Computed values

hexagonal close-packed Pd, P = 6 GPa by DFT-r2SCAN => V/N 14.6 A^3/atom [experimental value: Pd (Fm-3m) at ambient pressure: volume = 14.75 Å³/atom (diffraction)]
hcp Hf (P63/mmc) by DFT-r2SCAN (remark: doubtful) => mean Fermi speed 4.286 10⁵ m/s
tetragonal Ti8N5 (P-4m2), (100) in-plane biaxial strain of +1.5% by DFT-r2SCAN => electronic density of states near the Fermi level (within about 0.4 eV) 0.543 states/eV per atom, strain energy E_s 4.823 meV atom⁻¹, average in-plane stress (tensile positive) 4.829 GPa
rocksalt NbC, +2.4% biaxial strain parallel to (001), zero out-of-plane strain by MEAM (force field) (remark: without LO-TO splitting) => highest-frequency Γ mode without LO–TO splitting 543 1/cm [experimental value: unstrained NbC (Fm-3m): zone-centre TO phonon = 17 THz (zone-centre optical mode, TO and LO not distinguished)]
CsGeClI2 (Pmmm) by DFT-PBE => isotropic aggregate V_S 1.479 km s⁻¹, elastic Debye temperature θ_D 144.4 K
YGa2 (P6/mmm) by PET-MAD-S 1.6 (machine-learned potential) => shear modulus (VRH average) 46.27 GPa, polycrystalline Young's modulus (Hill) 115.0 GPa, single-crystal elastic constant C11 165.2 GPa, single-crystal elastic constant C12 52.54 GPa, single-crystal elastic constant C13 49.61 GPa, single-crystal elastic constant C33 80.47 GPa
orthorhombic RuMo3Si8 (Cmmm) by PET-OMat-S (machine-learned potential) => bulk elastic modulus 166 GPa
MgCu2 Laves phase by EAM (force field) => lowest Γ-point phonon frequency excluding acoustic modes (imaginary reported as negative) 81.48 1/cm
hexagonal Ni2Cu3Ag3 (P-6m2) by DFT (LDA) (remark: doubtful: it includes the strain energy of another functional's geometry) => ΔH_f 0.35 eV per atom
RbCaInP2 (P-4m2), -2.4% biaxial strain in the (001) plane by DFT (LDA) => calculated minimum direct energy gap 0.953 eV
rhombohedral BiAlO3 (R3m), (0001) in-plane biaxial strain of +3% by DFT-PBEsol => V/N 11.8 A^3/atom
monoclinic SnCdO2 (P2_1/m), in the SnZnO2 lattice by HSE06@PBE => calculated E_gap 0.69 eV